Computed values

Q: What does HSE06 give for KBaHgSb (F-43m)?
A: The atomic volume is 36.4 Å3/atom.

Q: What does HSE06 give for CsLiSeO<sub>4</sub> (F-43m)?
A: The atomic volume is 19.4 Å3/atom.

Task: estimate the r²SCAN result for Mg<sub>2</sub>ZrSc<sub>5</sub>Ru<sub>4</sub> (I4/mmm).
Answer: atomic volume 19.0 Å3/atom

Task: estimate the PET-OMat-S (machine-learned potential) result for SrCaAg (I4mm).
Answer: atomic volume 34.4 Å3/atom

Q: What does N12 give for Pd<sub>2</sub>CdIn<sub>5</sub> (Amm2) (remark: doubtful: it relaxed to a cell whose proportions differ from the given one's by over 8%)?
A: The atomic volume is 20.7 Å3/atom.

Task: estimate the PBEsol result for CuP2 (P21/c).
Answer: atomic volume 15.7 Å3/atom
In the lab, it shows a volume of 16.14 Å³/atom (diffraction).

Q: What does PBEsol give for Zn2Hg3Se2Te3 (Cm)?
A: The atomic volume is 29.2 Å3/atom.

Task: estimate the PBEsol result for InAu7Ge2 (I4/mmm).
Answer: atomic volume 18.5 Å3/atom

Q: What does MACE-MPA-0 (machine-learned potential) give for MnCoO4 (Imma)?
A: The atomic volume is 11.1 Å3/atom.

Task: estimate the r²SCAN result for Ti<sub>3</sub>MoGa<sub>2</sub> (P4/mmm).
Answer: atomic volume 15.7 Å3/atom

Q: What does PBEsol give for Rb2CdF2Cl2 (I4/mmm)?
A: The atomic volume is 23.4 Å3/atom.

Task: estimate the PBEsol+D3(BJ) result for Ba<sub>3</sub>BiAsS<sub>8</sub> (P3m1).
Answer: atomic volume 26.0 Å3/atom

Q: What does MACE-MPA-0 (machine-learned potential) give for Mn<sub>4</sub>Co<sub>3</sub>Ni (Fmm2)?
A: The atomic volume is 10.9 Å3/atom.

Q: What does PBEsol give for Pd<sub>5</sub>Ag<sub>3</sub> (Fmmm)?
A: The atomic volume is 15.3 Å3/atom.

Task: estimate the MACE-MPA-0 (machine-learned potential) result for SrMg<sub>2</sub>Au<sub>4</sub>Al (R-3m).
Answer: atomic volume 21.3 Å3/atom

Q: What does r²SCAN give for ordered Sc<sub>2</sub>Mg<sub>0.5</sub>Zn<sub>0.5</sub>Ga (P4/mmm)?
A: The atomic volume is 19.4 Å3/atom.

Task: estimate the PBEsol result for CuAgZnSiS<sub>4</sub> (Pc).
Answer: atomic volume 18.8 Å3/atom

Q: What does PBEsol give for ordered Al<sub>0.125</sub>In<sub>0.375</sub>Ga<sub>0.5</sub>P<sub>0.75</sub>Sb<sub>0.25</sub> (Pm)?
A: The atomic volume is 24.1 Å3/atom.

Task: estimate the SevenNet-0 (machine-learned potential) result for NiCu<sub>4</sub>Al<sub>2</sub> (Cm).
Answer: atomic volume 12.3 Å3/atom

Q: What does PBEsol give for ZrTa2C3 (C2/c)?
A: The atomic volume is 11.4 Å3/atom.

Task: estimate the BEEF-vdW result for Co2AlGa3 (Pn-3m).
Answer: atomic volume 15.3 Å3/atom

Task: estimate the PET-OMat-S (machine-learned potential) result for SrCaGeS<sub>4</sub> (Fdd2).
Answer: atomic volume 26.8 Å3/atom

Q: What does SevenNet-l3i5 (machine-learned potential) give for Co<sub>2</sub>Cu<sub>3</sub>Al<sub>2</sub> (R3m)?
A: The atomic volume is 12.5 Å3/atom.

Q: What does PBEsol give for CsI<sub>2</sub>F (P4/mmm)?
A: The atomic volume is 37.4 Å3/atom.